First-principles data

compound, space group, case, theory, result, measured
Sc2GaAlS5O, Cm, -, DFT-PBEsol, Voigt–Reuss–Hill shear modulus 36.67 GPa; polycrystalline Young's modulus (Hill) 95.98 GPa; ν_VRH 0.309; polycrystalline longitudinal elastic wave velocity vl 6.336 km s⁻¹; vt (polycrystal) 3.333 km s⁻¹, -
MnFeCo₃Pd₃, "P4mm, no. 99", -, PET-OMat-S (machine-learned potential), Voigt–Reuss–Hill shear modulus 57.03 GPa; polycrystalline Young's modulus (Hill) 152.3 GPa; elastic stiffness c11 198.4 GPa; elastic stiffness c12 109.5 GPa; elastic stiffness c13 146.2 GPa; elastic stiffness c33 198.2 GPa, -
MoSSe, "P-6m2, no. 187", -, r2SCAN+D3(BJ)-ATM, Voigt–Reuss–Hill shear modulus 35.76 GPa; polycrystalline Young's modulus (Hill) 87.07 GPa; elastic stiffness c11 206.6 GPa; elastic stiffness c12 51.96 GPa; elastic stiffness c13 9.60 GPa, -
FePtPdNi, "Pmmm, no. 47", -, EAM (force field), Voigt–Reuss–Hill shear modulus 52.18 GPa; polycrystalline Young's modulus (Hill) 143.7 GPa, -
Pb₃SSeTe, "P3m1, no. 156", -, DFT-PBEsol, Voigt–Reuss–Hill shear modulus 29.41 GPa; polycrystalline Young's modulus (Hill) 74.26 GPa; elastic stiffness c11 89.77 GPa; elastic stiffness c12 27.02 GPa; elastic stiffness c13 40.45 GPa, -
Ga₃P₂Sb, "I-4m2, no. 119", with the lattice vectors of Ga₃As₂Sb, DFT-PBEsol, Voigt–Reuss–Hill shear modulus 38.68 GPa; polycrystalline Young's modulus (Hill) 90.86 GPa; elastic stiffness c11 103.2 GPa; elastic stiffness c12 9.98 GPa; elastic stiffness c13 27.00 GPa; elastic stiffness c33 84.63 GPa, -
ZrTaNbSi₆, "P2, no. 3", -, PET-OMAD-S (machine-learned potential), Voigt–Reuss–Hill shear modulus 108.3 GPa; polycrystalline Young's modulus (Hill) 262.8 GPa; ν_VRH 0.214; polycrystalline longitudinal elastic wave velocity vl 6.715 km s⁻¹; vt (polycrystal) 4.051 km s⁻¹; elastic Debye temperature θD 541.6 K, -
NiSnV2O8, C2/m, -, PET-OMat-S (machine-learned potential), Voigt–Reuss–Hill shear modulus 47.21 GPa; polycrystalline Young's modulus (Hill) 117.6 GPa; ν_VRH 0.246; polycrystalline longitudinal elastic wave velocity vl 5.706 km s⁻¹; vt (polycrystal) 3.312 km s⁻¹; elastic Debye temperature θD 464.2 K, -
Hg2SSe, R3m, -, CHGNet 0.3.0+D3(BJ) (machine-learned potential), Voigt–Reuss–Hill shear modulus 9.14 GPa; polycrystalline Young's modulus (Hill) 25.93 GPa; elastic stiffness c11 68.45 GPa; elastic stiffness c12 46.01 GPa; elastic stiffness c13 44.70 GPa; elastic stiffness c33 67.41 GPa, -
BaCa₂Sb₂, "P-3m1, no. 164", -, PET-OMat-S (machine-learned potential), Voigt–Reuss–Hill shear modulus 16.81 GPa; polycrystalline Young's modulus (Hill) 42.40 GPa; elastic stiffness c11 52.38 GPa; elastic stiffness c12 23.35 GPa; elastic stiffness c13 19.37 GPa; elastic stiffness c33 40.67 GPa, -
TaMo3N4, P2/m, -, PET-MAD-S 1.6 (machine-learned potential), Voigt–Reuss–Hill shear modulus 164.5 GPa; polycrystalline Young's modulus (Hill) 413.4 GPa; ν_VRH 0.257; polycrystalline longitudinal elastic wave velocity vl 6.862 km s⁻¹; vt (polycrystal) 3.926 km s⁻¹; elastic Debye temperature θD 598.7 K, -
HfSiO₄, "Cmmm, no. 65", -, r2SCAN+D3(BJ)-ATM, Voigt–Reuss–Hill shear modulus 144.6 GPa; polycrystalline Young's modulus (Hill) 367.8 GPa, "HfSiO4 (I41/amd): Young's modulus 297 GPa (powder, nanoindentation)"